optB88-vdW gives La2Co3 (Cmce) (+2.4% uniaxial strain along [001]) a density of states within about 0.2 eV of the Fermi level of 0.895 states/eV per atom, a spin polarisation near the Fermi level of -28.62 % and a largest spin moment on one atom of 0.735 μB. Measurements on unstrained La2Co3 (Cmce) find an ordered moment of 0.35 μB (powder, for Co, neutron diffraction).
revPBE gives rock salt niobium mononitride a density of states within about 0.2 eV of the Fermi level of 0.477 states/eV per atom and a mean Fermi velocity of 8.534 10⁵ m/s.
WC+SOC gives bct tin (I4/mmm) a density of states within about 0.2 eV of the Fermi level of 0.559 states/eV per atom and a mean Fermi velocity of 14.45 10⁵ m/s.
DFT-PBE predicts that Zr₂Nb₃N₅ (R3̄m) (remark: doubtful) has a density of states within about 0.2 eV of the Fermi level of 0.466 states/eV per atom.
WC gives ZrTa₂N₃ (P3̄m1) a density of states within about 0.2 eV of the Fermi level of 0.389 states/eV per atom.
DFT (LDA) gives Ba₂NbTiO₆ (P4/mmm) (sheared by +2.25% between the [100] and [001] axes) a density of states within about 0.2 eV of the Fermi level of 0.206 states/eV per atom, an energy relative to the unstrained cell of 2.250 meV/atom and a shear stress of 2.511 GPa.
DFT (r2SCAN) predicts that SnSi₃C₂Ge₂ (Pmm2) (+1% biaxial strain parallel to (001)) has a density of states within about 0.2 eV of the Fermi level of 0.204 states/eV per atom, an energy relative to the unstrained cell of 1.963 meV/atom and a mean in-plane stress, positive in tension of 1.894 GPa.
DFT (r2SCAN) predicts that K2Sn2H5Br (P4/mmm) (at 1 GPa) (remark: doubtful) has a density of states within about 0.2 eV of the Fermi level of 0.057 states/eV per atom.
DFT-PBE gives KPdIn (F4̄3m) a density of states within about 0.2 eV of the Fermi level of 0.533 states/eV per atom.
DFT-PBE predicts that L12 TaIr₃ (Pm3̄m) has a density of states within about 0.2 eV of the Fermi level of 0.368 states/eV per atom and a mean Fermi velocity of 6.019 10⁵ m/s.
DFT-PBE gives MnCo₃ (Pm3̄m) a density of states within about 0.2 eV of the Fermi level of 1.364 states/eV per atom, a mean Fermi velocity of 2.771 10⁵ m/s, a spin polarisation near the Fermi level of 36.78 % and a largest spin moment on one atom of 2.168 μB. Measurements on Co0.75Mn0.25 (alloy, Fm-3m) find an ordered moment of 0.6 μB (for Co, average moment).
WC gives Ru₃Ni (P6̄m2) (+3% biaxial strain parallel to (0001)) a density of states within about 0.2 eV of the Fermi level of 1.018 states/eV per atom, a mean Fermi velocity of 3.963 10⁵ m/s, an energy relative to the unstrained cell of 41.96 meV/atom and a mean in-plane stress, positive in tension of 16.28 GPa.
DFT-PBE gives ordered Ta₀.₄Nb₀.₆C (P6̄m2) (cell parameters taken from Ta₂Nb₃N₅) a density of states within about 0.2 eV of the Fermi level of 0.714 states/eV per atom.
DFT (LDA) predicts that nickel thiophosphate (C2/m) (remark: not the ground state) has a density of states within about 0.2 eV of the Fermi level of 0.639 states/eV per atom and a largest spin moment on one atom of 0.000 μB. When it is measured, the ordered moment is 1.05 μB (monoclinic layered honeycomb, for Ni, quoted from earlier experiment).
DFT-PBE gives WTaC₂ (P4/mmm) a density of states within about 0.2 eV of the Fermi level of 0.409 states/eV per atom and a mean Fermi velocity of 8.161 10⁵ m/s.
DFT-PBEsol gives Au₃Ag₂In₂Sn₂ (Imm2) (-2.25% biaxial strain parallel to (100)) a density of states within about 0.2 eV of the Fermi level of 0.362 states/eV per atom.
rev-vdW-DF2 predicts that ZrPtSe₄ (P2/m) (at a pressure of 1.5 GPa) has a density of states within about 0.2 eV of the Fermi level of 0.120 states/eV per atom.
DFT (LDA) gives Li₂InSb (P4/mmm) (+1.6% biaxial strain parallel to (001)) a density of states within about 0.2 eV of the Fermi level of 0.300 states/eV per atom.
DFT-PBEsol predicts that L11 NiCu (remark: doubtful) has a density of states within about 0.2 eV of the Fermi level of 0.910 states/eV per atom.
DFT-PBE predicts that PdAuAl₄ (R3̄m) has a density of states within about 0.2 eV of the Fermi level of 0.345 states/eV per atom.
DFT-PBE gives LuAuGe (P6₃mc) (cell parameters taken from ScAuGe) (remark: doubtful) a density of states within about 0.2 eV of the Fermi level of 0.151 states/eV per atom.
revTPSS gives ordered Ti₀.₅Zr₀.₅N (P6̄m2) (+1% biaxial strain parallel to (101̄0)) a density of states within about 0.2 eV of the Fermi level of 0.274 states/eV per atom and a mean Fermi velocity of 5.375 10⁵ m/s.
LAK predicts that SmO (Fm-3m) (at 6 GPa) has a density of states within about 0.2 eV of the Fermi level of 0.951 states/eV per atom, a mean Fermi velocity of 1.438 10⁵ m/s, a spin polarisation near the Fermi level of 85.86 % and a largest spin moment on one atom of 5.417 μB.
revPBE predicts that ScAg2Al (Fm-3m) has a density of states within about 0.2 eV of the Fermi level of 0.406 states/eV per atom and a mean Fermi velocity of 5.991 10⁵ m/s.